{"formula": "gas-phase reaction HfCp2Cl2 + cyclo[CH2SiH2CH2SiH2] → Hf(CH2SiH2CH2SiH2Cl)Cp2Cl", "case": "second reactant: a molecular model of a carbosilane ring of two Si; surface modeled: a low-k organosilicate", "xc": "transition-state theory with Eckart tunneling on PBE0-D3(BJ)//ωB97X-D3(BJ)", "remark": "not checked against measurements; another of the model's groups binds in the highest saddle, which may lie too low", "log10 rate constant (cm3 molecule-1 s-1, 100 °C, high-P limit)": -33.6, "log10 rate constant (cm3 molecule-1 s-1, 200 °C, high-P limit)": -29.9, "log10 rate constant (cm3 molecule-1 s-1, 300 °C, high-P limit)": -27.5, "log10 rate constant (cm3 molecule-1 s-1, 400 °C, high-P limit)": -25.8}
{"formula": "N on O's site near the interface of amorphous Al2O3 on amorphous InGaZn4O7", "case": "0.3 Å into the amorphous Al2O3 from interface 1", "xc": "HISS", "remark": "one site in one model; a metastable level in HSE06; includes a wider rearrangement of the stack; the same calculation in HSE06 missed its lab check", "thermodynamic transition level ε(+4/+3) relative to the valence band maximum of amorphous InGaZn4O7 [eV]": 1.96, "thermodynamic transition level ε(+3/+2) relative to the valence band maximum of amorphous InGaZn4O7 [eV]": 1.15, "thermodynamic transition level ε(+1/0) relative to the valence band maximum of amorphous InGaZn4O7 [eV]": 1.56, "thermodynamic transition level ε(0/-1) relative to the valence band maximum of amorphous InGaZn4O7 [eV]": 1.78}
{"formula": "Ir(EtCp)(cod) adsorbed on Ir(211) precovered with 7.7 CO per nm²", "case": "1.82 nm² cell, cod: 1,5-cyclooctadiene", "xc": "rev-vdW-DF2", "remark": "this method missed its lab check on clean surfaces; an adsorbate's ring lies on the surface, and has nearly left its metal; it binds differently on the clean surface", "coverage-induced change in adsorption energy from the clean surface (positive if weaker) [eV]": 2.47}
{"formula": "amorphous In-Ga-O with In:Ga = 2:1", "case": "Ga atom (neighbours O at 1.89, 1.95, 1.97 and 1.98 Å; H at 1.65 Å; nearest metal Ga at 3.10 Å; 1.65 Å from the defect) at an O vacancy holding one H (charge +1; as H on metal; the missing O was bonded to 1 In and 2 Ga; nearest metals In at 1.6 Å, Ga at 1.9 Å, Ga at 3.2 Å, In at 3.2 Å and Ga at 3.3 Å)", "xc": "LAK on r2SCAN geometries", "remark": "such values missed their lab check; a learned potential made the glass; includes a lasting rearrangement of the glass; the sign means little, as η is near 1", "nuclear quadrupole coupling constant C_Q of ⁷¹Ga [MHz]": 9.8, "electric field gradient asymmetry parameter": 0.92}
{"formula": "hydroxylated α-cristobalite SiO2(101) with 4.9 single silanols per nm²", "case": "reaction O-H* + SbBr3 → O-SbBr2* + HBr (first ligand exchange), 1.63 nm² cell", "xc": "transition-state theory on ωB97M-V//r2SCAN+rVV10 with a CCSD(T) cluster correction", "remark": "r2SCAN+rVV10 missed its lab check on barriers; a higher saddle may lie on the way; the products lie above the transition state", "decadic logarithm of the rate per available site in 1/s, from the gas phase over the barrier, at 1 Torr and 100 °C": -1.4, "decadic logarithm of the rate per available site in 1/s, from the gas phase over the barrier, at 1 Torr and 200 °C": -1.1, "decadic logarithm of the rate per available site in 1/s, from the gas phase over the barrier, at 1 Torr and 300 °C": -0.9, "decadic logarithm of the rate per available site in 1/s, from the gas phase over the barrier, at 1 Torr and 400 °C": -0.7, "base-10 logarithm of the rate constant (s⁻¹) at 100 °C, with the adsorbed state as the initial state": 2.1, "base-10 logarithm of the rate constant (s⁻¹) at 200 °C, with the adsorbed state as the initial state": 4.2}
{"formula": "amorphous Ga-Zn-O with Ga:Zn = 1:1", "case": "Zn atom (bonded to 4 O; 3.49 Å from the defect) at an O vacancy with one H 2.5 Å away (charge -1; as H on metal; the missing O was bonded to 1 Ga and 2 Zn; the metals nearest to the vacant site are Ga at 1.6 Å, Zn at 1.7 Å, Zn at 2.2 Å, Ga at 2.9 Å and Ga at 3.3 Å)", "xc": "LAK on r2SCAN geometries", "remark": "such values missed their lab check; a learned potential made the glass; metals trap two of the electrons", "⁶⁷Zn quadrupole coupling constant (C_Q) [MHz]": 23.9}
{"formula": "rutile tin dioxide", "sg": "P42/mnm", "case": "Sn-site Pt, charge +1, spin 1/2, about D2h symmetry, nucleus: Pt with 6 O at 1.94 to 2.00 Å, part of the defect and with the most spin", "xc": "r2SCAN on HSE06 geometries", "integrated spin magnetization in the atom's Voronoi volume [electrons]": 0.400}
{"formula": "Co substituting for Ni at the Σ3 (111)[1-10] symmetric tilt grain boundary in CsCl-type NiAl", "case": "1.76 solute atoms per nm²", "xc": "LDA + Landauer transport", "remark": "the same calculation in r2SCAN missed its lab check on pure metals' clean boundaries; what a magnetic solute adds depends strongly on the functional; the functionals differ on the solute's moment; may not be converged; its magnetic state is unsure", "specific resistance for spin-up electrons [fΩ m²]": 1.46, "spin-down channel area-specific resistance [fΩ m²]": 1.46}
{"formula": "individual Al adatom on Co(0001) at +1.5% (tensile) in-plane biaxial strain", "xc": "transition-state theory on r2SCAN+rVV10 with RPBE's prefactor", "remark": "not checked against measurements; only a scale, as the barrier is under 3 kT", "single-path hopping rate in the most favorable direction at 400 °C [s⁻¹]": 1.5e+11}
{"formula": "bare tetragonal SrTiO3(001), SrO-ended", "case": "ordered monolayer of the sulfonic acid C8H18O3S (R-SO3H → RSO3* + H*, R = octyl, H* on a surface anion), 3.3 molecules per nm², 1 per cell", "xc": "optB88-vdW on rev-vdW-DF2 geometries", "remark": "not checked against measurements", "energy of reaction per attached molecule starting from the unfunctionalised substrate and the gas (negative if downhill) [eV]": -3.81}
{"formula": "single aluminum adatom on copper (100) subjected to 3% in-plane biaxial compression", "xc": "r2SCAN+rVV10", "remark": "this method missed its lab check on metal adatoms", "energy change on adsorbing an isolated atom on the surface (negative if bound) [eV]": -3.669}
{"formula": "amorphous Ga-Zn-O with Ga:Zn = 1:5", "case": "O atom (bonded to 4 Zn; 3.01 Å from the defect) at an O vacancy holding one H (charge +1; as H on metal; the missing O was bonded to 4 Zn; nearest metals Zn at 1.8 Å, Zn at 1.9 Å, Zn at 2.6 Å, Zn at 2.7 Å and Zn at 3.1 Å)", "xc": "r2SCAN meta-GGA", "remark": "such values missed their lab check; a learned potential made the glass", "oxygen-17 quadrupolar coupling C_Q [MHz]": -1.89, "electric field gradient asymmetry parameter": 0.69}
{"formula": "m-hafnium oxide", "case": "O-site N neighboring Hf-site Ca, charge +2, spin 1/2, on the O site with 3 Hf at a mean 2.08 Å, about C1 symmetry, nucleus: O with 1 N at 1.35 Å, 2 Hf at 2.17 to 2.55 Å and 1 Ca at 2.26 Å, 1.35 Å from the atom with the most spin", "xc": "HSE06 hybrid DFT", "net p-electron spin within the atom's projector augmented-wave sphere [electrons]": 0.118}
{"formula": "inward hopping of N at the Mo (111) facet", "case": "the most weakly bound atom of an adsorbed layer of 9.7 N atoms/nm² (5 per cell), with the others left on the surface, from its most stable site up to 2.15 Å deep to that 2.15 to 4.3 Å deep", "xc": "rev-vdW-DF2", "remark": "not checked against measurements; the layer reconstructs the surface, and other reconstructions may be lower; metastable, as a structure with one of the layer's atoms under the surface lies lower; a whole plane shifted sideways, so it may depend on the slab's size; a lower minimum on the outer side makes the barrier from there higher; the saddle leads to a state with another adatom moved", "overall energy barrier without zero-point correction [eV]": 1.25, "change in the energy barrier on including zero-point energy [eV]": -0.02, "preexponential factor A at 300 °C [s⁻¹]": 7.3e+12}
{"formula": "aqueous oxidation of the Si-H bond of Si(OSiH3)3-H (a cluster model of silicon's native oxide) by Br2", "case": "3 further explicit waters, etchant at 1 mol/L, one-step oxidation", "xc": "PBE0-D3(BJ)/SMD//B3LYP-D4", "remark": "this method missed its lab check", "reactant-complex free energy at 25 °C, referenced to the free reactants [kJ mol⁻¹]": 32.3, "Gibbs energy of the transition state relative to the separated reactants (Si-O forms, H-Br forms, Si-H breaks and Br-Br breaks, 25 °C) [kJ/mol]": 59.6, "ΔG_PC relative to isolated reactants (T = 25 °C) [kJ mol⁻¹]": -234.7}
{"formula": "titanium disilicide", "sg": "Cmcm", "case": "C49 structure, axes a < c < b", "xc": "r2SCAN meta-GGA", "unit-cell parameter a [Å]": 3.526, "length of lattice vector b [Å]": 13.524, "length of lattice vector c [Å]": 3.565, "experimental value": "TiSi2 (Cmcm): a = 3.55, b = 13.49, c = 3.55 Å (film, X-ray diffraction, on the paper's own axes)"}
{"formula": "regular aluminum–oxygen bond near the interface of Al2O3 on As-terminated GaAs(001)", "case": "2.7 Å into the amorphous Al2O3 from interface 1, the upper As-terminated (001) face of GaAs against Al2O3, total charge 0, reaction: Al-O + H2 → Al-H + H-O", "xc": "r2SCAN+rVV10 + transition-state theory with a kT/h prefactor", "remark": "one path at one site in one model; the bonds that change differ from those named; not checked against measurements", "log10 of the forward rate constant (s⁻¹) from the ZPE-corrected barrier at 125 °C": -0.6, "log10 of the forward rate constant (s⁻¹) from the ZPE-corrected barrier at 400 °C": 5.2, "common logarithm of the zero-point-corrected back-reaction rate in s⁻¹ at 125 °C": 5.0, "common logarithm of the zero-point-corrected back-reaction rate in s⁻¹ at 400 °C": 8.5}
{"formula": "elementary step Rh(CH2CHCH2)3* + H* → Rh(CH2CHCH2)2* + CH3CHCH2* on Rh(100)", "xc": "RPBE//rev-vdW-DF2", "remark": "a bond is so stretched that an adsorbate may be little more than its pieces; the saddle is only one stage's, and another may be higher; the barrier may be far too high, as the path may not begin at the reactant's lowest pose; the path may not begin at the reactant's pose; DFT didn't follow the whole path; the saddle is mainly another motion than the bond's breaking", "E_act vs. separately adsorbed reactants [eV]": 1.08}
{"formula": "gaseous MnCp", "case": "name: (cyclopentadienyl)manganese", "xc": "G0W0@ωB97X-D3(BJ)//ωB97X-D3(BJ)", "remark": "not checked against measurements", "binding energy of occupied level 13 counted down from the HOMO, degenerate levels counted once [eV]": 18.1, "binding energy of occupied level 14 counted down from the HOMO, degenerate levels counted once [eV]": 22.5, "binding energy of occupied level 15 counted down from the HOMO, degenerate levels counted once [eV]": 27.0}
{"formula": "o-ZrO2 (Pca2_1) anion-doped with Se on 3.12% of the anion sublattice", "case": "stress-free, Zr32O62Se2 cell, single domain, axis 1 the long one and 3 along the polarization as counted from fluorite", "xc": "DFT (PBEsol)", "remark": "not checked against measurements", "C44 [GPa]": 49, "C55 [GPa]": 80, "C66 [GPa]": 114}
{"formula": "amorphous In-Ga-Zn oxide (In:Ga:Zn = 4:1:1)", "case": "In atom (neighbours O at 2.08, 2.10, 2.14, 2.17 and 2.21 Å; nearest metal Zn at 3.16 Å; 2.41 Å from the defect) at an O vacancy (charge +2; the missing O was bonded to 2 In and 1 Ga; nearest metals Ga at 2.2 Å, In at 2.3 Å, In at 2.4 Å, Zn at 3.0 Å and In at 3.0 Å)", "xc": "r2SCAN meta-GGA", "remark": "not checked against measurements; a learned potential made the glass; includes a lasting rearrangement of the glass; without the cell's charged background, about 0.2 eV higher per unit of positive charge; with the core hole its sign may differ", "In 1s binding energy shift without final-state effects, relative to the In average in the defect-free film [eV]": 0.30, "In 1s binding energy shift in the initial-state approximation, relative to the same atom without the defect [eV]": 0.64}
{"formula": "gas-phase ligand-exchange reaction AlH2(CH3) + SiH4 → AlH3 + SiH3CH3", "xc": "ωB97X-D3(BJ)", "new Al–H bond length in the first product [Å]": 1.59, "Mayer bond order of the first product's new aluminum–hydrogen bond": 0.95, "first product's Hirshfeld charge on aluminum [e]": 0.49, "Si-C bond length in the second product (bond formed by the reaction) [Å]": 1.87, "Mayer's bond order for the new silicon-carbon bond in the second-listed product": 1.10, "Hirshfeld atomic charge of Si in the second reaction product [e]": 0.31}
{"formula": "vapor-phase SiHCl insertion into a bond of CuCl producing Cu(SiHCl2)", "xc": "collision theory for hard spheres 5 Å across", "remark": "not checked against measurements; no saddle was found, and the real rate may be far lower; may be far slower at low pressure", "decadic logarithm of an upper limit on the reaction rate constant in cm³ per molecule per second at 100 °C in the high-pressure limit": -9.5, "decadic logarithm of an upper limit on the reaction rate constant in cm³ per molecule per second at 200 °C in the high-pressure limit": -9.4, "decadic logarithm of an upper limit on the reaction rate constant in cm³ per molecule per second at 300 °C in the high-pressure limit": -9.4, "decadic logarithm of an upper limit on the reaction rate constant in cm³ per molecule per second at 400 °C in the high-pressure limit": -9.3}
{"formula": "reaction Mo((CH3)3CN)2(N(CH3)2)2* → Mo((CH3)3CN)(N(CH3)2)2* + (CH3)3CN* on Si-terminated tetragonal MoSi2(112) precovered with 3.6 I per nm²", "case": "1.65 nm² cell", "xc": "optB88-vdW//rev-vdW-DF2", "remark": "the same calculation in rev-vdW-DF2 missed its lab check on clean surfaces' barriers; the surface itself rearranges", "forward activation barrier from the adsorbed reactant [eV]": 2.25, "transition-state level on the energy profile, with the gas-phase reactant as zero [eV]": -0.60}